Relaxed structures from a DFT study of vanadium (V, which isn't a vacancy) on Hf's site in HfSiO4 (I41/amd)

They can include metastable forms and reference structures, such as a clean host or a free molecule. Learned potentials proposed many of the starting structures, and made any amorphous part.

A periodic cell (Hf41O168Si42V, atomic moments summing to 0.9 μB), relaxed in r2SCAN:
252
Lattice="-13.1625 0 5.9708 -6.5812 -13.1625 0 3.2906 3.2906 14.927" pbc="T T T"
O -4.561 -8.226 0.338
Si -3.288 -4.934 0.746
O -6.581 -12.688 1.157
O -6.581 -10.244 1.153
O -9.875 -12.734 1.827
O -3.287 -6.149 1.825
O -3.288 -3.719 1.827
Si -6.582 -11.462 2.235
Si -6.58 -4.99 2.235
Hf -3.291 -1.645 2.24
O -7.772 -8.225 2.584
O -5.393 -8.225 2.584
O -5.367 -1.657 2.649
O -1.214 -1.634 2.649
O -11.948 -11.519 3.32
O -7.797 -11.496 3.317
O -7.796 -4.955 3.317
O -5.365 -4.956 3.318
Hf -9.87 -11.515 3.731
Si -6.583 -8.226 3.696
Hf -9.869 -4.938 3.73
Hf -3.291 -4.938 3.731
Si -6.582 -1.653 3.731
O -9.854 -9.439 4.134
O -9.854 -7.014 4.134
O -3.313 -7.013 4.134
O -9.871 -2.862 4.146
O -3.29 -2.861 4.144
O -3.29 -0.429 4.145
O -13.168 -9.44 4.811
O -6.583 -9.437 4.784
O -13.168 -7.011 4.811
O -6.583 -7.015 4.785
O -6.582 -2.868 4.812
O -6.581 -0.435 4.81
O 0 -0.423 4.811
Hf -13.162 -11.519 5.223
Hf -6.582 -11.513 5.219
Si -9.873 -8.227 5.219
Hf -13.161 -4.93 5.224
Hf -6.579 -4.94 5.221
Si -9.872 -1.645 5.225
Si -3.29 -1.645 5.225
O -17.666 -11.519 5.638
O -15.236 -11.519 5.635
O -11.087 -11.514 5.636
O -8.655 -11.517 5.636
O -11.086 -4.939 5.636
O -8.653 -4.937 5.636
O -4.506 -4.936 5.637
O -2.074 -4.939 5.637
O -15.28 -8.226 6.306
O -11.093 -8.226 6.296
O -8.658 -8.227 6.301
O -4.514 -8.226 6.301
O -11.088 -1.64 6.306
O -8.655 -1.646 6.305
O -4.506 -1.647 6.304
O -2.074 -1.645 6.305
Si -16.451 -11.518 6.717
Si -9.871 -11.518 6.717
Hf -13.177 -8.224 6.712
Hf -6.585 -8.226 6.705
Si -9.87 -4.937 6.715
Si -3.289 -4.937 6.718
Hf -13.162 -1.629 6.72
Hf -6.58 -1.648 6.719
O -13.167 -10.299 7.128
O -6.583 -10.297 7.122
O -6.577 -6.155 7.125
O -13.167 -6.147 7.127
O -13.162 -3.711 7.13
O -6.576 -3.722 7.132
O -6.58 0.43 7.129
O 0.001 0.431 7.13
O -16.45 -10.303 7.795
O -9.873 -10.301 7.796
O -9.872 -6.153 7.795
O -3.29 -6.152 7.799
O -9.871 -3.72 7.795
O -3.288 -3.721 7.799
O -9.869 0.429 7.798
O -3.291 0.428 7.798
Si -13.163 -11.515 8.209
Si -6.582 -11.513 8.207
Hf -16.472 -8.226 8.191
Hf -9.877 -8.228 8.207
Hf -3.295 -8.225 8.21
Si -13.162 -4.93 8.208
Si -6.576 -4.94 8.21
Hf -9.87 -1.645 8.211
Hf -3.29 -1.647 8.212
O -14.387 -8.225 8.614
O -11.954 -8.224 8.617
O -7.8 -8.227 8.62
O -5.368 -8.226 8.62
O -11.948 -1.635 8.62
O -7.795 -1.646 8.624
O -5.363 -1.647 8.624
O -1.216 -1.646 8.624
O -18.529 -11.497 9.289
O -14.379 -11.517 9.29
O -11.947 -11.516 9.289
O -14.378 -4.933 9.29
O -11.946 -4.934 9.29
O -7.795 -4.94 9.287
O -5.36 -4.94 9.295
O -1.217 1.649 9.288
O 1.215 1.65 9.288
Hf -16.455 -11.514 9.702
Si -13.171 -8.225 9.696
Si -6.584 -8.226 9.702
Hf -9.869 -4.937 9.7
Hf -3.287 -4.937 9.713
Si -13.162 -1.639 9.702
Si -6.579 -1.647 9.704
Si 0 -1.646 9.705
Hf -3.291 1.643 9.704
O -16.476 -9.438 10.105
O -9.876 -9.444 10.115
O -9.875 -7.012 10.115
O -3.291 -7.006 10.119
O -9.873 -2.862 10.115
O -3.289 -2.866 10.119
O -9.873 -0.429 10.116
O -3.29 -0.435 10.123
O -13.168 -9.441 10.778
O -6.581 -9.442 10.783
O -13.168 -7.01 10.779
O -6.583 -7.01 10.783
O -13.162 -2.857 10.782
O -6.58 -2.864 10.783
O -6.577 -0.431 10.784
O -0.003 -0.429 10.784
Si -16.463 -8.226 11.189
Si -9.875 -8.228 11.195
Si -3.292 -8.219 11.202
Hf -13.162 -4.935 11.196
Hf -6.576 -4.937 11.2
Si -3.29 -1.653 11.202
Si -9.871 -1.646 11.195
Hf -6.583 1.645 11.195
Hf -0.001 1.646 11.194
O -17.672 -11.515 11.608
O -15.239 -11.512 11.608
O -11.084 -4.937 11.61
O -8.65 -4.937 11.608
O -4.5 -4.936 11.634
O -2.076 -4.936 11.634
O -4.507 1.639 11.611
O -2.076 1.64 11.61
O 2.074 1.651 11.611
O -15.245 -8.226 12.268
O -11.091 -8.228 12.276
O -8.658 -8.228 12.275
O -4.504 -8.205 12.286
O -4.503 -1.668 12.286
O -2.078 -1.667 12.286
O -11.087 -1.647 12.276
O -8.655 -1.648 12.275
Si -16.455 -11.515 12.688
Hf -13.167 -8.226 12.685
Hf -6.581 -8.225 12.688
Si -9.865 -4.938 12.689
Si -3.288 -4.936 12.721
Hf -13.162 -1.643 12.691
Hf -6.579 -1.647 12.69
Hf -0.001 -1.647 12.689
Si -3.292 1.636 12.692
O -13.163 -10.3 13.101
O -6.583 -10.301 13.101
O -13.163 -6.152 13.102
O -6.562 -6.151 13.102
O -13.162 -3.72 13.103
O -6.562 -3.721 13.102
O -6.583 0.429 13.101
O 0 0.43 13.101
O -16.456 -10.299 13.769
O -9.873 -10.31 13.771
O -9.862 -6.153 13.77
O -3.29 -6.125 13.833
O -9.861 -3.723 13.771
O -3.29 -3.747 13.834
O -9.872 0.431 13.768
O -3.291 0.419 13.774
Hf -9.874 -8.234 14.181
Hf -3.291 -8.206 14.2
Si -13.158 -4.936 14.185
Si -6.528 -4.936 14.185
Hf -3.291 -1.665 14.2
Hf -9.871 -1.644 14.181
Si -6.582 1.645 14.181
Si -0.001 1.646 14.181
O -14.382 -8.226 14.592
O -11.949 -8.228 14.595
O -7.799 -8.23 14.592
O -5.369 -8.229 14.595
O -11.946 -1.645 14.596
O -7.798 -1.644 14.592
O -5.367 -1.643 14.595
O -1.213 -1.643 14.594
O -14.375 -4.936 15.269
O -11.938 -4.937 15.261
O -7.754 -4.937 15.264
O -5.31 -4.936 15.266
O -7.799 1.646 15.262
O -5.366 1.641 15.262
O -1.217 1.641 15.262
O 1.216 1.651 15.262
Si -13.166 -8.225 15.673
Si -6.584 -8.228 15.673
Hf -9.858 -4.939 15.67
V -3.29 -4.934 15.671
Si -6.583 -1.644 15.674
Hf -9.874 1.649 15.675
Hf -3.292 1.628 15.675
O -9.873 -9.452 16.087
O -16.454 -9.437 16.094
O -9.868 -7.015 16.085
O -9.867 -2.863 16.085
O -3.29 -2.917 16.081
O -3.29 -0.474 16.084
O -9.872 -0.428 16.088
O -13.168 -9.442 16.754
O -13.164 -7.009 16.754
O -6.586 -7.013 16.752
O -13.161 -2.863 16.755
O -6.585 -2.859 16.752
O -6.584 -0.429 16.755
Hf -6.564 -4.936 17.147
Si -9.872 -8.233 17.165
Hf -13.16 -4.936 17.17
Si -9.871 -1.646 17.166
Hf -6.584 1.646 17.167
O -11.086 -4.937 17.576
O -8.652 -4.937 17.574
O -4.506 1.634 17.576
O -8.658 1.651 17.582
O -11.089 -8.228 18.245
O -11.088 -1.646 18.246
O -8.656 -1.645 18.247
O -15.242 -8.205 18.257
Hf -13.165 -8.225 18.66
Si -9.87 -4.935 18.655
Si -9.873 1.655 18.664
O -13.179 -6.151 19.072
O -13.179 -3.721 19.072
O -6.58 2.861 19.071
O -9.873 0.437 19.742
O -9.873 2.871 19.746
Si -13.214 -4.936 20.155
O -11.945 -1.642 20.562

A periodic cell (Hf41O168Si42V, charge -2, atomic moments summing to 2.7 μB), relaxed in r2SCAN with forces of up to 0.13 eV/Å left:
252
Lattice="-13.1625 0 5.9708 -6.5812 -13.1625 0 3.2906 3.2906 14.927" pbc="T T T"
O -4.431 -8.228 0.373
Si -3.286 -4.934 0.745
O -6.553 -10.354 1.113
O -6.583 -12.777 1.197
O -9.866 -12.742 1.822
O -3.276 -6.14 1.836
O -3.293 -3.714 1.824
Si -6.575 -11.515 2.225
Si -6.576 -4.942 2.224
Hf -3.289 -1.644 2.24
O -1.219 -1.659 2.656
O -5.359 -1.631 2.657
O -5.34 -8.226 2.753
O -7.913 -8.228 2.852
O -11.951 -11.533 3.32
O -7.791 -11.505 3.322
O -7.792 -4.948 3.321
O -5.365 -4.935 3.327
Hf -9.87 -11.505 3.728
Hf -9.87 -4.948 3.729
Hf -3.294 -4.941 3.729
Si -6.579 -1.641 3.73
Si -6.6 -8.227 3.757
O -9.869 -2.864 4.143
O -3.291 -2.862 4.148
O -3.285 -0.428 4.146
O -9.931 -9.464 4.176
O -9.93 -6.99 4.176
O -3.275 -7 4.163
O -13.142 -9.444 4.807
O -13.141 -7.005 4.807
O -6.581 -2.858 4.808
O -6.582 -0.429 4.815
O -0.002 -0.433 4.81
O -6.564 -9.444 4.855
O -6.565 -7.01 4.855
Hf -13.159 -11.513 5.221
Hf -6.581 -11.509 5.22
Si -9.887 -8.227 5.222
Hf -13.159 -4.932 5.222
Hf -6.582 -4.943 5.219
Si -9.869 -1.649 5.223
Si -3.288 -1.644 5.224
O -17.649 -11.533 5.621
O -15.225 -11.516 5.643
O -11.092 -11.533 5.644
O -8.654 -11.517 5.64
O -11.091 -4.918 5.645
O -8.655 -4.933 5.641
O -4.506 -4.931 5.643
O -2.07 -4.931 5.643
O -15.186 -8.226 6.272
O -11.088 -8.226 6.326
O -8.662 -8.227 6.301
O -4.497 -8.227 6.316
O -11.083 -1.652 6.305
O -8.653 -1.647 6.303
O -4.506 -1.643 6.304
O -2.072 -1.646 6.304
Si -16.449 -11.519 6.716
Si -9.872 -11.519 6.715
Hf -13.164 -8.225 6.722
Hf -6.582 -8.226 6.719
Si -9.872 -4.933 6.718
Si -3.288 -4.933 6.72
Hf -13.162 -1.635 6.708
Hf -6.581 -1.645 6.712
O -13.155 -10.303 7.131
O -6.582 -10.303 7.145
O -13.156 -6.149 7.132
O -6.586 -6.15 7.142
O -13.163 -3.718 7.129
O -6.584 -3.716 7.13
O -6.582 0.426 7.134
O 0.003 0.425 7.133
O -16.44 -10.315 7.808
O -9.871 -10.305 7.798
O -3.289 -6.153 7.795
O -9.873 -6.149 7.799
O -9.867 -3.719 7.801
O -3.289 -3.714 7.795
O -9.872 0.423 7.793
O -3.288 0.428 7.795
Si -13.162 -11.518 8.21
Hf -16.495 -8.227 8.191
Hf -9.878 -8.227 8.204
Hf -3.291 -8.226 8.212
Si -13.161 -4.932 8.208
Si -6.584 -4.93 8.212
Hf -9.874 -1.645 8.21
Hf -3.289 -1.645 8.216
Si 0 1.64 8.213
O -14.387 -8.228 8.619
O -11.949 -8.227 8.636
O -7.805 -8.226 8.624
O -5.367 -8.229 8.629
O -11.94 -1.658 8.629
O -7.798 -1.648 8.62
O -5.367 -1.644 8.621
O -1.212 -1.644 8.62
O -18.528 -11.52 9.298
O -14.376 -11.519 9.291
O -11.945 -11.516 9.289
O -14.374 -4.93 9.292
O -11.944 -4.934 9.288
O -7.8 -4.93 9.292
O -5.364 -4.93 9.28
O -1.216 1.637 9.292
O 1.218 1.642 9.292
Hf -16.456 -11.511 9.7
Si -13.178 -8.228 9.701
Si -6.588 -8.227 9.703
Hf -9.867 -4.935 9.708
Hf -3.288 -4.936 9.712
Si -13.162 -1.648 9.7
Si -6.584 -1.645 9.702
Si 0.005 -1.644 9.701
Hf -3.291 1.644 9.703
O -16.44 -9.453 10.133
O -9.869 -9.445 10.116
O -9.871 -7.011 10.116
O -3.289 -7.022 10.11
O -9.868 -2.861 10.118
O -3.288 -2.85 10.112
O -9.867 -0.429 10.114
O -3.29 -0.424 10.102
O -13.17 -9.444 10.784
O -6.596 -9.449 10.775
O -13.17 -7.012 10.783
O -6.587 -7.01 10.78
O -13.161 -2.862 10.784
O -6.584 -2.86 10.78
O -6.592 -0.424 10.774
O 0.014 -0.424 10.774
Si -16.45 -8.227 11.196
Si -9.87 -8.228 11.195
Si -3.29 -8.237 11.196
Hf -13.161 -4.936 11.192
Hf -6.567 -4.934 11.208
Si -9.867 -1.643 11.196
Si -3.289 -1.634 11.197
Hf -6.583 1.64 11.196
Hf 0.001 1.644 11.2
O -17.669 -11.525 11.613
O -15.235 -11.521 11.611
O -11.089 -4.938 11.605
O -8.658 -4.938 11.612
O -4.502 -4.938 11.566
O -2.07 -4.939 11.571
O -4.507 1.639 11.608
O -2.077 1.638 11.607
O 2.078 1.655 11.607
O -4.525 -8.27 12.246
O -4.524 -1.598 12.247
O -2.055 -1.6 12.247
O -15.233 -8.227 12.28
O -11.09 -8.231 12.269
O -8.656 -8.226 12.276
O -11.086 -1.641 12.271
O -8.654 -1.645 12.277
Hf -13.161 -8.228 12.687
Hf -6.571 -8.22 12.692
Si -9.875 -4.939 12.69
Si -3.289 -4.935 12.679
Hf -6.568 -1.652 12.692
Hf -13.159 -1.643 12.684
Hf -0.007 -1.648 12.688
Si -9.871 1.641 12.688
Si -3.292 1.631 12.692
O -13.162 -10.301 13.102
O -6.59 -10.303 13.098
O -13.157 -6.152 13.097
O -6.57 -6.148 13.099
O -13.155 -3.719 13.098
O -6.569 -3.723 13.099
O -6.589 0.432 13.098
O 0.012 0.433 13.097
O -3.297 -6.231 13.61
O -3.295 -3.633 13.599
O -16.452 -10.305 13.766
O -9.873 -10.301 13.758
O -9.89 -6.159 13.762
O -9.889 -3.716 13.761
O -9.871 0.426 13.769
O -3.29 0.426 13.778
Hf -9.87 -8.23 14.18
Hf -3.288 -8.163 14.197
Si -13.156 -4.936 14.178
Si -6.565 -4.936 14.204
Hf -9.868 -1.65 14.182
Hf -3.288 -1.707 14.197
Si -6.583 1.644 14.18
Si 0 1.646 14.18
O -14.376 -8.23 14.593
O -11.946 -8.229 14.589
O -7.804 -8.227 14.597
O -5.378 -8.24 14.584
O -11.944 -1.644 14.589
O -7.804 -1.644 14.598
O -5.377 -1.63 14.585
O -1.195 -1.628 14.578
O -14.378 -4.936 15.245
O -7.846 -4.936 15.217
O -11.946 -4.937 15.261
O -5.415 -4.936 15.324
O -7.8 1.645 15.259
O -5.368 1.649 15.26
O -1.215 1.649 15.259
O 1.215 1.64 15.26
Si -13.159 -8.229 15.672
Si -6.582 -8.229 15.674
Hf -9.865 -4.938 15.683
Si -6.582 -1.642 15.674
Hf -9.87 1.645 15.675
Hf -3.29 1.633 15.665
V -3.159 -4.94 15.805
O -3.262 -2.811 16.038
O -16.45 -9.449 16.074
O -9.875 -9.445 16.082
O -9.879 -7.016 16.086
O -9.877 -2.855 16.085
O -9.874 -0.425 16.088
O -3.293 -0.387 16.124
O -13.153 -9.448 16.746
O -13.158 -7.012 16.748
O -13.158 -2.86 16.748
O -6.579 -0.418 16.748
O -6.603 -7.029 16.767
O -6.602 -2.842 16.768
Hf -6.539 -4.936 17.142
Si -9.875 -8.233 17.165
Hf -13.166 -4.936 17.167
Si -9.874 -1.642 17.168
Hf -6.577 1.646 17.169
O -11.086 -4.934 17.587
O -8.655 -4.935 17.562
O -8.654 1.652 17.579
O -4.508 1.659 17.582
O -15.22 -8.266 18.219
O -11.09 -8.229 18.246
O -11.09 -1.645 18.246
O -8.659 -1.631 18.247
Hf -13.17 -8.225 18.659
Si -9.856 -4.934 18.655
Si -9.87 1.661 18.663
O -13.156 -6.151 19.063
O -13.158 -3.722 19.064
O -6.574 2.857 19.07
O -9.873 0.432 19.731
O -9.869 2.868 19.748
Si -13.147 -4.937 20.157
O -11.935 -1.646 20.569

A periodic cell (Hf15O64Si16V, charge -1, atomic moments summing to 1.9 μB), relaxed in r2SCAN:
96
Lattice="6.5812 -6.5812 5.9708 6.5812 6.5812 5.9708 -6.5812 -6.5812 5.9708" pbc="T T T"
O 1.206 -1.645 2.647
O -1.225 -1.645 2.665
Si -0.005 -1.646 3.737
Hf 3.296 1.655 3.732
O 3.272 -2.862 4.137
O 3.272 -0.429 4.137
O 0.001 -2.869 4.806
O 0.001 -0.423 4.807
Hf 0 -4.946 5.217
Si 3.269 -1.646 5.22
O -4.497 -4.943 5.635
O -2.07 -4.927 5.638
O 2.072 -4.943 5.64
O 4.507 -4.92 5.644
O 4.506 1.629 5.644
O 2.072 1.651 5.64
O 2.051 -1.646 6.298
O 4.466 -1.645 6.307
V 6.473 -1.646 6.566
Si -3.286 -4.935 6.719
Si 3.29 -4.936 6.718
Hf -0.012 -1.646 6.728
Si 3.29 1.645 6.719
Hf 6.578 4.936 6.723
O 0.003 -6.154 7.133
O 6.585 -6.133 7.138
O 0.002 -3.724 7.133
O 6.595 -3.687 7.1
O 6.594 0.396 7.099
O 6.585 2.842 7.138
O -3.293 -6.157 7.79
O 3.291 -6.155 7.797
O -3.272 -3.73 7.808
O 3.28 -3.725 7.801
O 3.28 0.433 7.801
O 3.291 2.863 7.798
Hf -3.297 -8.227 8.207
Hf 3.284 -8.227 8.221
Si 0.003 -4.938 8.214
Si 6.585 -4.885 8.193
Hf 3.339 -1.646 8.194
Si 6.585 1.593 8.193
O -1.227 -8.227 8.612
O 1.207 -8.228 8.612
O -1.199 -1.646 8.615
O 1.237 -1.646 8.635
O 5.42 -1.646 8.577
O 7.951 -1.644 8.843
O -1.214 -4.948 9.291
O 1.221 -4.938 9.291
O 5.367 -4.922 9.279
O 7.797 -4.906 9.287
O 5.367 1.63 9.279
O 7.797 1.614 9.287
Si -0.011 -8.227 9.691
Hf 3.294 -4.939 9.704
Si 0.01 -1.646 9.706
Si 6.606 -1.646 9.686
Hf 3.294 1.648 9.705
Hf 9.877 1.635 9.704
O 3.264 -9.439 10.123
O 3.264 -7.014 10.124
O 3.314 -2.863 10.115
O 9.952 -2.881 10.149
O 3.315 -0.428 10.115
O 9.953 -0.41 10.149
O -0.019 -9.444 10.759
O -0.018 -7.009 10.759
O -0.002 -2.864 10.791
O 6.534 -2.859 10.792
O -0.001 -0.428 10.791
O 6.533 -0.433 10.792
Hf 0.003 -11.494 11.215
Si 3.242 -8.227 11.224
Hf 0.003 -4.96 11.214
Hf 6.581 -4.926 11.187
Si 3.294 -1.646 11.19
Si 9.894 -1.646 11.197
O 2.084 -4.93 11.606
O 4.511 -4.945 11.609
O 2.055 -8.227 12.327
O 4.506 -8.227 12.255
O 2.07 -1.646 12.264
O 4.496 -1.646 12.285
O 8.656 -1.645 12.257
O 11.09 -1.646 12.304
Si 3.295 -4.938 12.69
Hf 6.574 -1.645 12.67
O 6.583 -6.149 13.104
O 6.584 -3.719 13.103
O 3.309 -6.142 13.778
O 3.288 -3.716 13.761
Hf 3.263 -8.227 14.178
Si 6.584 -4.934 14.185
O 5.368 -4.924 15.262
O 7.802 -4.933 15.262

A periodic cell (Hf15O64Si16V, charge +1), relaxed in HSE06 with forces of up to 0.17 eV/Å left:
96
Lattice="6.5812 -6.5812 5.9708 6.5812 6.5812 5.9708 -6.5812 -6.5812 5.9708" pbc="T T T"
O -1.208 -1.646 2.649
O 1.209 -1.646 2.648
Si 0 -1.647 3.732
Hf 3.292 1.644 3.733
O 3.334 -2.86 4.158
O 3.334 -0.433 4.158
O 0 -2.856 4.814
O 0 -0.436 4.814
Hf 0.001 -4.947 5.214
Si 3.387 -1.646 5.229
O -4.508 -4.932 5.643
O -2.08 -4.937 5.634
O 2.079 -4.936 5.636
O 4.51 -4.931 5.645
O 2.081 1.644 5.636
O 4.509 1.638 5.645
O 2.176 -1.646 6.316
O 4.667 -1.646 6.288
Si -3.291 -4.936 6.716
Si 3.291 -4.936 6.716
Hf 0.001 -1.647 6.704
V 6.581 -1.643 6.715
Si 3.292 1.643 6.718
Hf 6.579 4.935 6.726
O 0 -6.149 7.12
O 6.582 -6.053 7.117
O 0 -3.72 7.132
O 6.582 -3.563 7.143
O 6.582 0.268 7.144
O 6.582 2.759 7.116
O -3.291 -6.147 7.799
O 3.291 -6.148 7.798
O -3.297 -3.719 7.789
O 3.297 -3.718 7.789
O 3.296 0.425 7.789
O 3.29 2.856 7.798
Hf -3.28 -8.227 8.219
Hf 3.282 -8.227 8.216
Si 0.001 -4.939 8.201
Si 6.582 -4.841 8.203
Hf 3.293 -1.647 8.217
Si 6.581 1.549 8.203
O 5.413 -1.647 8.528
O 7.749 -1.647 8.526
O -1.209 -1.645 8.616
O 1.21 -1.646 8.617
O -1.203 -8.227 8.655
O 1.204 -8.227 8.655
O -1.206 -4.952 9.289
O 1.206 -4.951 9.29
O 5.368 -4.894 9.275
O 7.796 -4.894 9.274
O 5.368 1.601 9.275
O 7.795 1.601 9.273
Si 0 -8.227 9.739
Hf 3.292 -4.938 9.699
Si 0 -1.646 9.702
Si 6.582 -1.646 9.665
Hf 3.293 1.645 9.699
Hf 9.87 1.644 9.706
O 3.248 -9.44 10.129
O 3.248 -7.014 10.129
O 3.305 -2.852 10.115
O 9.857 -2.853 10.115
O 3.305 -0.441 10.115
O 9.857 -0.44 10.114
O 6.582 -2.851 10.748
O 6.581 -0.442 10.748
O 0.001 -2.856 10.786
O 0.001 -0.435 10.786
O 0.001 -9.397 10.876
O 0.001 -7.059 10.878
Hf -0.001 -11.515 11.186
Si 3.195 -8.227 11.201
Hf -0.003 -4.937 11.184
Hf 6.583 -4.927 11.184
Si 3.294 -1.646 11.204
Si 9.869 -1.646 11.202
O 2.072 -4.943 11.614
O 4.501 -4.937 11.605
O 1.916 -8.227 12.261
O 4.406 -8.227 12.288
O 2.073 -1.647 12.273
O 4.505 -1.647 12.285
O 8.658 -1.646 12.283
O 11.089 -1.646 12.271
Si 3.29 -4.938 12.686
Hf 6.582 -1.644 12.686
O 6.581 -6.153 13.102
O 6.581 -3.723 13.091
O 3.285 -6.154 13.76
O 3.291 -3.728 13.77
Hf 3.289 -8.228 14.192
Si 6.582 -4.933 14.172
O 5.375 -4.922 15.259
O 7.788 -4.922 15.26

A periodic cell (Hf15O64Si16V, net moment 1 μB), relaxed in HSE06 with forces of up to 0.11 eV/Å left:
96
Lattice="6.5812 -6.5812 5.9708 6.5812 6.5812 5.9708 -6.5812 -6.5812 5.9708" pbc="T T T"
O -1.211 -1.647 2.65
O 1.212 -1.647 2.651
Si 0 -1.646 3.731
Hf 3.288 1.643 3.729
O 3.309 -2.857 4.154
O 3.309 -0.435 4.154
O 0 -2.857 4.811
O 0 -0.435 4.811
Hf -0.001 -4.943 5.214
Si 3.347 -1.646 5.236
O -4.498 -4.943 5.64
O -2.074 -4.939 5.639
O 2.075 -4.939 5.638
O 4.498 -4.944 5.639
O 2.075 1.646 5.638
O 4.499 1.651 5.639
O 2.12 -1.646 6.306
O 4.574 -1.646 6.305
Si -3.287 -4.941 6.717
Si 3.287 -4.941 6.716
Hf 0 -1.645 6.718
V 6.582 -1.646 6.716
Si 3.287 1.648 6.716
Hf 6.583 4.936 6.715
O 0.001 -6.153 7.125
O 6.581 -6.108 7.127
O 0.001 -3.727 7.138
O 6.581 -3.654 7.128
O 6.581 0.361 7.129
O 6.581 2.816 7.127
O -3.288 -6.153 7.794
O 3.289 -6.152 7.794
O -3.283 -3.729 7.793
O 3.284 -3.73 7.793
O 3.285 0.437 7.793
O 3.29 2.86 7.795
Hf -3.284 -8.228 8.218
Hf 3.284 -8.227 8.22
Si 0 -4.945 8.21
Si 6.582 -4.881 8.197
Hf 3.308 -1.647 8.191
Si 6.582 1.588 8.197
O 5.403 -1.646 8.539
O 7.76 -1.646 8.539
O -1.215 -1.647 8.623
O 1.215 -1.647 8.622
O -1.205 -8.227 8.656
O 1.205 -8.227 8.656
O -1.208 -4.959 9.294
O 1.209 -4.96 9.293
O 5.37 -4.919 9.278
O 7.792 -4.919 9.279
O 5.37 1.627 9.278
O 7.793 1.627 9.279
Si 0 -8.228 9.745
Hf 3.293 -4.937 9.704
Si 0 -1.646 9.701
Si 6.581 -1.646 9.658
Hf 3.29 1.645 9.704
Hf 9.872 1.646 9.699
O 3.274 -9.439 10.124
O 3.274 -7.016 10.124
O 3.314 -2.854 10.11
O 9.85 -2.854 10.11
O 3.314 -0.438 10.11
O 9.85 -0.438 10.11
O 6.582 -2.85 10.748
O 6.582 -0.442 10.748
O 0 -2.861 10.781
O 0 -0.432 10.781
O 0 -9.406 10.864
O 0 -7.05 10.865
Hf 0.002 -11.501 11.214
Si 3.235 -8.227 11.206
Hf 0.002 -4.955 11.213
Hf 6.58 -4.931 11.184
Si 3.299 -1.646 11.193
Si 9.864 -1.646 11.194
O 2.083 -4.931 11.611
O 4.507 -4.935 11.61
O 2.008 -8.227 12.274
O 4.463 -8.228 12.276
O 2.082 -1.646 12.265
O 4.508 -1.646 12.278
O 8.656 -1.646 12.279
O 11.082 -1.646 12.266
Si 3.295 -4.933 12.687
Hf 6.581 -1.647 12.688
O 6.582 -6.146 13.108
O 6.582 -3.72 13.096
O 3.297 -6.145 13.764
O 3.292 -3.721 13.765
Hf 3.272 -8.227 14.159
Si 6.581 -4.929 14.181
O 5.374 -4.914 15.265
O 7.79 -4.914 15.264

A periodic cell (Hf15O64Si16V, charge -1, net moment 2 μB), relaxed in HSE06 with forces of up to 0.17 eV/Å left:
96
Lattice="6.5812 -6.5812 5.9708 6.5812 6.5812 5.9708 -6.5812 -6.5812 5.9708" pbc="T T T"
O -1.218 -1.648 2.658
O 1.219 -1.648 2.66
Si 0 -1.64 3.727
Hf 3.287 1.641 3.728
O 3.325 -2.858 4.152
O 3.309 -0.435 4.16
O 0 -2.848 4.814
O 0 -0.424 4.796
Hf -0.001 -4.929 5.225
Si 3.351 -1.649 5.244
O -4.493 -4.956 5.632
O 4.493 -4.956 5.63
O -2.074 -4.935 5.647
O 2.075 -4.935 5.645
O 2.076 1.645 5.638
O 4.499 1.656 5.636
O 4.549 -1.657 6.332
O 2.103 -1.649 6.294
Si -3.292 -4.941 6.716
Si 3.292 -4.941 6.715
Hf -0.001 -1.64 6.711
Si 3.291 1.646 6.715
Hf 6.583 4.947 6.707
V 6.582 -1.537 6.872
O 0.001 -6.137 7.121
O 0.001 -3.719 7.143
O 6.581 -3.691 7.084
O 6.581 0.455 7.134
O 6.581 2.872 7.137
O 6.581 -6.14 7.152
O -3.298 -6.154 7.794
O 3.299 -6.153 7.794
O -3.283 -3.733 7.797
O 3.283 -3.734 7.797
O 3.306 0.434 7.788
O 3.284 2.859 7.792
Hf -3.279 -8.227 8.219
Hf 3.279 -8.227 8.223
Si 0 -4.939 8.213
Si 6.582 -4.879 8.18
Hf 3.319 -1.648 8.191
Si 6.582 1.657 8.212
O -1.209 -8.176 8.615
O 1.209 -8.178 8.615
O -1.214 -1.645 8.617
O 1.215 -1.645 8.616
O 5.375 -1.626 8.638
O 7.789 -1.625 8.638
O -1.212 -4.96 9.288
O 1.213 -4.96 9.288
O 5.372 -4.904 9.277
O 7.791 -4.905 9.278
O 5.368 1.66 9.292
O 7.795 1.66 9.293
Si 0 -8.249 9.72
Hf 3.295 -4.94 9.703
Si 0.001 -1.655 9.7
Si 6.581 -1.634 9.711
Hf 3.28 1.641 9.704
Hf 9.883 1.642 9.699
O 3.257 -9.44 10.123
O 3.273 -7.015 10.131
O 3.294 -2.862 10.116
O 9.868 -2.862 10.116
O 3.304 -0.435 10.116
O 9.859 -0.436 10.116
O -0.001 -9.587 10.565
O 0 -7.075 10.835
O 0 -2.879 10.769
O 6.583 -2.847 10.79
O 0 -0.45 10.788
O 6.582 -0.423 10.79
Hf 0.002 -11.484 11.196
Si 3.231 -8.23 11.214
Hf 0.002 -4.991 11.211
Hf 6.58 -4.929 11.181
Si 3.293 -1.648 11.191
Si 9.87 -1.648 11.192
O 2.082 -4.925 11.608
O 4.506 -4.936 11.611
O 2.033 -8.239 12.301
O 4.479 -8.23 12.264
O 2.083 -1.648 12.27
O 4.504 -1.648 12.27
O 8.659 -1.648 12.271
O 11.08 -1.648 12.271
Si 3.291 -4.935 12.687
Hf 6.58 -1.639 12.707
O 6.582 -6.149 13.073
O 6.582 -3.725 13.118
O 3.275 -6.149 13.759
O 3.298 -3.721 13.763
Hf 3.263 -8.23 14.157
Si 6.581 -4.956 14.178
O 5.351 -5.016 15.226
O 7.812 -5.014 15.225
